Simulation summary

Pt2Si (P-62m), -1.2% biaxial strain in the (0001) plane | PW91 | V/N 14.9 Å³/atom [expt.: unstrained Pt2Si (I4/mmm): volume = 15.49 Å³/atom (diffraction)]
GaSb, -2% (001) biaxial strain | DFT (LDA) | V/N 27.5 Å³/atom
ZnSe, -1% (001) biaxial strain | PET-OMat-S+D3(BJ) (machine-learned potential) | V/N 22.5 Å³/atom [expt.: unstrained ZnSe (F-43m): volume = 22.55 Å³/atom (diffraction)]
In2SeS (P-6m2), P-6m2 order with 0% unlike pairs | PBE+D3(BJ) | V/N 27.9 Å³/atom
PbSiO4 (Cmmm) | PET-OMat-S (machine-learned potential) | V/N 11.2 Å³/atom
Sr2Pd4As2SbP (P4mm), +1.6% biaxial strain in the (100) plane | DFT (r2SCAN) | V/N 20.7 Å³/atom
NbFeBa2O6 (Amm2), collinear AFM, moments changing sign from one (100) plane to the next | DFT (PBE) | V/N 13.7 Å³/atom
RuCs2Cl6 (Fm-3m), uniaxial strain ∥ [001]: +1.5% | DFT (PBEsol) | V/N 28.7 Å³/atom
TaNbO5 (Pmm2) | PBEsol+U | V/N 13.8 Å³/atom
rock-salt RbCl, +1.5% (001) biaxial strain | DFT (PBEsol) | V/N 35.9 Å³/atom [expt.: unstrained RbCl (Fm-3m): volume = 35.63 Å³/atom (diffraction)]
Ni4Eu9Mg5 (P4/mmm) | PBE+U | V/N 28.8 Å³/atom
Ni2RuPtSi4 (Pm), +1.6% (001) biaxial strain | DFT (r2SCAN) | V/N 13.5 Å³/atom
AlLaSc2O6 (R3) | DFT (PBE) | V/N 12.3 Å³/atom
Hg5SeTe4 (R3m) | Stillinger-Weber (force field) | V/N 32.5 Å³/atom
SiGe (P6_3mc), P63mc before relaxation | DFT (PBE) | V/N 22.1 Å³/atom
Zr3Al (Pm-3n) | DFT (r2SCAN) | V/N 21.3 Å³/atom [expt.: Zr3Al (Pm-3m): volume = 21.18 Å³/atom (diffraction)]
Au4PbSiP4 (Amm2) | PET-OMat-S (machine-learned potential) | V/N 20.7 Å³/atom
Ga2AlP3 (I-4m2) | DFT (r2SCAN) | V/N 20.6 Å³/atom
hexagonal BN | DFT (LDA) | V/N 8.7 Å³/atom [expt.: volume = 9.04 Å³/atom (diffraction)]
HfSiC2 (P6_3mc) | PET-OMat-S+D3(BJ) (machine-learned potential) | V/N 13.1 Å³/atom
Ru2AsS (Pmm2) | DFT (LDA) | V/N 14.6 Å³/atom
Mo2Ti5C3N4 (Cm), -3% (001) biaxial strain | MACE-MPA-0 (machine-learned potential) | V/N 9.5 Å³/atom
Ag | rSCAN | V/N 17.3 Å³/atom [expt.: volume = 17.06 Å³/atom (diffraction)]
Zr3HfO8 (Cmmm), at 2 GPa | DFT (PBEsol) | V/N 10.7 Å³/atom
WNbCo6 (P4/mmm), +1.2% biaxial strain in the (001) plane | DFT (PBEsol) | V/N 11.5 Å³/atom
cubic K2TeBr6 | vdW-DF-cx | V/N 33.6 Å³/atom [expt.: volume = 34.47 Å³/atom (diffraction)]
In2Al3NAs4 (Cm) | DFT (r2SCAN) | V/N 22.0 Å³/atom
PbAs (P-6m2) | DFT (PBE) | V/N 25.9 Å³/atom
Ga3AlSb4 (P3m1) | PBEsol+D3 | V/N 28.3 Å³/atom
vacancy-ordered double perovskite Cs2SnBr6 (Fm-3m) | PET-OMAD-S (machine-learned potential) | V/N 35.0 Å³/atom
Ge5Si3 (P3m1), at 2 GPa | DFT (PBE) | V/N 21.9 Å³/atom
PbMgSe2 (P3m1), at 2 GPa | DFT (PBE) | V/N 31.2 Å³/atom